orthorhombic LuFeO3, (001) surface plane, 10.1 Å film / r²SCAN / net spin moment: 1.00 μB/atom
FeRh4Si2 (R-3m), (0001) surface, 6.6 Å film / HSE06 (remark: doubtful) / electron work function: 4.51 eV
LaRu2GeN (Cmcm), neutral Ge monovacancy, 30-atom cell, from the pure elements / PET-OMAD-S (machine-learned potential) / formation energy: 3.49 eV
Y8Ge3PS4 (R-3m), neutral P interstitial, 32-atom cell / LDA / DOS near EF (about ±0.4 eV): 0.259 states/eV per atom
Y2SiSe (I4_1/amd), (101) surface plane, 10.3 Å film / LDA / theoretical band-gap energy: 0.00 eV
silver(II) fluoride (AgF2) (I4/mcm) / HSE06 / theoretical band-gap energy: 1.00 eV [experimental value: AgF2 (alpha-AgF2, Pbca): band gap 2.2 eV (ceramic, spectroscopic ellipsometry)]
YFe2CoC (P4/mmm) / r²SCAN (remark: doubtful) / net spin moment: 0.49 μB/atom
Ti4TaFe5 (P4/mmm) / PBEsol / net spin moment: 0.08 μB/atom
PtAu2Zn (P4/mmm), neutral Au vacancy, 32-atom cell / PBEsol / DOS near EF (about ±0.4 eV): 0.222 states/eV per atom
ScRh6Ga5 (Cmmm), (010) surface plane, 6.4 Å film / r2SCAN+SOC / DOS near EF (about ±0.2 eV): 0.510 states/eV per atom
Pd5Ag (C2/m) / HISS / theoretical band-gap energy: 0.00 eV
Zr3AlC2 MAX phase, N at the C position, 1 in 16 / HSE06 / ΔE_sub: -1.84 eV